KOsOBr4 (C2/m), ε_[001] = -2.4%, uniaxial
functional: r2SCAN+D3(BJ)
D(E) averaged from about 0.2 eV below to about 0.2 eV above EF: 0.858 states/eV per atom
strain energy per atom: 1.688 meV/atom
uniaxial stress σ (positive in tension): -0.818 GPa

Li3NbS2Se2 (Cmm2)
functional: vdW-DF-C09
cell volume per atom: 28.7 Å³/atom

Rh3NiAl4 (P4/mmm)
functional: MS2
calculated band gap: 0.00 eV

Ba2AuCuBi2 (P-6m2), at p = 6 GPa
functional: DFT-HSE06
calculated band gap: 0.00 eV

Ti3SiB (Cmcm)
functional: DFT (LDA)
D(E) averaged from about 0.2 eV below to about 0.2 eV above EF: 0.744 states/eV per atom

Ni5Cu2Au2 (Immm), +2% biaxial strain in the (001) plane
functional: DFT-PBEsol
remark: doubtful
strain energy per atom: 9.403 meV/atom

RuCoCu2Al2 (Fmm2)
functional: DFT-r2SCAN
D(E) averaged from about 0.2 eV below to about 0.2 eV above EF: 0.393 states/eV per atom
spin polarisation of the electronic states near the Fermi level: -31.00 %
largest local spin magnetic moment μ_spin: 1.963 μB

Pt2Cu3Al5 (P4/mmm), +2.4% uniaxial strain along [110]
functional: DFT-r2SCAN
D(E) averaged from about 0.2 eV below to about 0.2 eV above EF: 0.260 states/eV per atom
strain energy per atom: 2.408 meV/atom
uniaxial stress σ (positive in tension): 2.829 GPa

thiourea (CH4N2S) (Pnma), at 1.5 GPa
functional: DD-RSH-CAM
calculated minimum vertical band gap: 5.998 eV

FeIrMnGa (F-43m)
functional: DFT-r2SCAN
cell volume per atom: 13.5 Å³/atom

γ-CsPbI3 (Pnma), under biaxial strain of +0.75% in the (001) plane
functional: DFT-r2SCAN
calculated band gap: 2.86 eV

Mg2TaS3 (P-3m1)
functional: DFT (LDA)
cell volume per atom: 16.2 Å³/atom

TiCoRhSi (Cmmm), under biaxial strain of +2% in the (001) plane
functional: PET-OMat-S (machine-learned potential)
strain energy per atom: 12.00 meV/atom
average of the two in-plane principal stresses (tension taken as positive): 7.363 GPa

K2NiCl5 (I4mm), on the lattice of Rb2NiCl5
functional: r2SCAN+SOC
largest local spin magnetic moment μ_spin: 0.843 μB
maximum absolute local orbital moment: 0.020 μB

Pb5MgSe6 (C2/m)
functional: DFT-HSE06
formation enthalpy: -0.72 eV atom⁻¹

TiTaRe3 (Fmm2), at p = 5 GPa
functional: r2SCAN+rVV10
D(E) averaged from about 0.2 eV below to about 0.2 eV above EF: 0.548 states/eV per atom

Ti2VTe4 (P-1), under biaxial strain of +2.4% in the (001) plane
functional: DFT-r2SCAN
D(E) averaged from about 0.4 eV below to about 0.4 eV above EF: 0.432 states/eV per atom
spin polarisation of the electronic states near the Fermi level: 78.61 %
largest local spin magnetic moment μ_spin: 2.539 μB

Au5Zn4Sn (P4/mmm)
functional: DFT-PBEsol
formation enthalpy: -0.18 eV atom⁻¹

CoNi2Rh3Al6 (Pm)
functional: DFT-r2SCAN
total magnetic moment per atom: 0.09 μ_B/atom

Lu2ScAlO6 (C2/m)
functional: DFT-r2SCAN
minimum first-shell distance around Lu: 2.166 Å
distance from Lu to its farthest first-shell neighbor: 2.261 Å

C15 ScNi2, ε_[001] = -2%, uniaxial
functional: DFT (LDA)
D(E) averaged from about 0.2 eV below to about 0.2 eV above EF: 0.712 states/eV per atom

Zr7W6O30 (P3), at the lattice parameters of Ti7W6O30
functional: DFT-r2SCAN
calculated band gap: 0.00 eV

TaRhCoZn (F-43m)
functional: DFT-PBEsol
remark: without LO-TO splitting
highest Γ-point phonon frequency: 217 cm⁻¹

Bi6O8S (R-3), at p = 5 GPa
functional: DFT-PBEsol
remark: doubtful
distance from Bi to its farthest first-shell neighbor: 2.454 Å

SrCa3Cu4 (P3m1), ε_[1-100] = -2%, uniaxial
functional: DFT-HSE06
D(E) averaged from about 0.2 eV below to about 0.2 eV above EF: 0.448 states/eV per atom

YCuW2O8 (P-1)
functional: DFT-PBEsol
cell volume per atom: 12.8 Å³/atom
experimental value: YCuW2O8 (P1): volume = 12.59 Å³/atom (diffraction)

Ba2Cu2AsSbF2 (P4mm), under biaxial strain of +1.2% in the (001) plane
functional: PET-MAD-S 1.6 (machine-learned potential)
cell volume per atom: 21.9 Å³/atom

C3H12GaN (R3m)
functional: rVV10
remark: doubtful
electron effective mass: 2.17 mₑ

Ta (Fm-3m)
functional: DFT (LDA)
remark: doubtful: the cell is unstable against strain in DFT
C11: 80.85 GPa
C12: 274.8 GPa
C44: 25.22 GPa

LaH2I (R-3m)
functional: vdW-DF2
bulk modulus B0: 28 GPa

β1-Cu3Al (Fm-3m), under biaxial strain of -1.5% in the (110) plane
functional: DFT-r2SCAN
ρ: 7.624 g/cm^3
mean nearest-neighbour distance: 2.467 Å
minimum first-shell distance around Al: 2.467 Å
distance from Al to its farthest first-shell neighbor: 2.508 Å
out-of-plane strain ε⊥ for the (110) orientation: 0.980 %

α-Ta2C
functional: SevenNet-l3i5 (machine-learned potential)
remark: without LO-TO splitting
highest Γ-point phonon frequency: 686 cm⁻¹